LiLuPtSn (F-43m); MACE-MPA-0 (machine-learned potential); bulk modulus 116 GPa
NaGaS₂ (I-42d); MVS; hole mass (harmonic mean over directions) 0.737 m_e
Pb₂HfZrO₆ (P1); r2SCAN; volume 14.5 Å³/atom
Ta2NbSi (Ama2); PET-MAD-S 1.6 (machine-learned potential); volume 16.7 Å³/atom
In₂GaAl₂Sb₅ (Imm2); r2SCAN; lattice constant a 4.470 Å; lattice constant b 22.29 Å; lattice constant c 6.317 Å; density 5.075 g/cm³; mean distance to the nearest neighbour 2.699 Å
ZrCdIn₂ (P4/mmm); HSE06 (remark: doubtful); mean Fermi velocity 8.416 10⁵ m/s
Ga₅PAsSb₃ (R3m), in the unit cell of In₅PAsSb₃; r2SCAN; lowest optical phonon at the zone centre (negative if imaginary) 35.99 cm⁻¹
Rb₂SnZn₂Te₄ (C2/m); r2SCAN+SOC; formation energy -0.74 eV/atom
trigonal Se (P3121); r2SCAN+rVV10; computed smallest direct gap 1.221 eV [observed: smallest direct gap 1.95 eV (at an unstated temperature)]
Hg₃Zn₂S₅ (R3m); PBEsol (remark: without LO-TO splitting); highest zone-center phonon 329 cm-1
K₂TeI₆ (Fm-3m); PBEsol (remark: without LO-TO splitting); highest zone-center phonon 166 cm-1
Fe₂Co₃Pt (P4mm); HSE06 (remark: doubtful: the cell isn't fully relaxed); computed band gap 0.00 eV
HgAl₂SeTe₃ (P1); PBEsol (remark: doubtful); static dielectric constant 12.9
Si₃C (P-4m2), +0.8% (001) biaxial strain; PBEsol; strain normal to the (001) plane -0.611 %
AgCuAsO₄ (I-4), +3% [100]/[001] shear strain; r2SCAN-L; magnetic moment 0.14 μB/atom
BaScAgTe2Se (Cmcm); PBEsol; electron effective mass 0.55 m_e
Na₃ScP₂O₈ (C2/m); r2SCAN; formation energy -2.75 eV/atom
AgNi₇ (P4/mmm), in the unit cell of AgCu₇; LDA; density of states within about 0.2 eV of the Fermi level 1.741 states/eV per atom; spin polarisation near the Fermi level -75.95 %; largest spin moment on one atom 0.617 μB
CrV₂ScN (P4/mmm); HSE06 (remark: doubtful: the cells may be in different spin or electronic states, so their differences needn't come from the stated change); density of states within about 0.4 eV of the Fermi level 0.609 states/eV per atom
WMoTaC₃ (P-6); HISS; volume 10.5 Å³/atom
CsHgBrICl (P2₁/m); PET-MAD-S 1.6 (machine-learned potential) (remark: doubtful: the cell and its end members may not have kept one structure); energy of mixing from CsHgBrI2 and CsHgBrCl2 in the P21/m structure 0.954 meV/atom
Zr₃NiCu₂Al₃ (P-62m); HSE12s+SOC; volume 16.3 Å³/atom
Y₄AuZn (P4/mmm); WC; density of states within about 0.2 eV of the Fermi level 1.510 states/eV per atom
Mg₂AuAg (Fm-3m), relaxed from I4/mmm; EAM (force field); volume 19.4 Å³/atom
Mg₇S₂Se₂Te₃ (C2/m); MACE-MPA-0 (machine-learned potential); formation energy -1.07 eV/atom
Bi₂S₂Se (Immm); MACE-MPA-0 (machine-learned potential); formation energy -0.33 eV/atom
CdBiP (I2₁2₁2₁); HSEsol; computed band gap 0.00 eV
Sr2MnSnO6 (I4/m), on the lattice of Sr2TiSnO6; r2SCAN; magnetic moment 0.30 μB/atom
Tl₂PtCl₆ (Fm-3m); LDA (remark: doubtful: it includes the strain energy of another functional's geometry); formation energy -0.93 eV/atom
CrGa₂ (P6/mmm); HISS (remark: without LO-TO splitting); highest zone-center phonon 229 cm-1
WC-type NbN, ε = -3% along [11-20], all other strain components zero; LDA; density of states within about 0.2 eV of the Fermi level 0.115 states/eV per atom; energy relative to the unstrained cell 20.38 meV/atom; uniaxial stress, positive in tension -21.11 GPa
NiCuAl (Cmcm), +1.2% (010) biaxial strain; PET-OMat-S (machine-learned potential) (remark: without LO-TO splitting); highest zone-center phonon 326 cm-1